When trigonal BiInWSe$_5$ (P3, no. 143) is calculated with r2SCAN+rVV10, the volume is 26.1 Å³ per atom. When trigonal PtSi$_2$P$_4$ (P$\bar{3}$, no. 147) is calculated with r2SCAN+rVV10, the volume is 18.6 Å³ per atom. We ran r2SCAN+U on NiAu2ZrO4 (C2/m) and found that its volume is 13.5 Å³ per atom. When FeCuC (Pm) is calculated with r²SCAN, the volume is 11.0 Å³ per atom. We ran r2SCAN+rVV10 on SiC (R-3m) and found that its volume is 10.9 Å³ per atom. In the lab, SiC (R3m) shows a volume of 10.33 Å³/atom (diffraction). When rhombohedral Mg$_2$Ta$_7$V$_2$Be$_{32}$C$_{26}$ (R3m, no. 160) is calculated with r²SCAN, the volume is 8.1 Å³ per atom. We ran r2SCAN+U on monoclinic Ca$_3$Co$_2$O$_5$ (P2/m, no. 10) and found that its volume is 13.0 Å³ per atom. When rhombohedral K$_4$CdSbAs (R3m, no. 160) is calculated with r²SCAN, the volume is 41.7 Å³ per atom. When cubic Mn$_3$Al$_2$B (P4$_1$32, no. 213) is calculated with r²SCAN, the volume is 12.1 Å³ per atom. When tetragonal Mn$_4$AlSnGe (P4/nmm, no. 129) is calculated with r²SCAN, the volume is 15.7 Å³ per atom. We ran r²SCAN on orthorhombic Nb$_4$F$_7$ (Cmmm, no. 65) (treated as non-magnetic) and found that its volume is 13.5 Å³ per atom. When tetragonal TiSb$_2$ (I4/mcm, no. 140) is calculated with r2SCAN+D4, the volume is 21.4 Å³ per atom. Experiment gives it a volume of 21.42 Å³/atom (293 K, diffraction).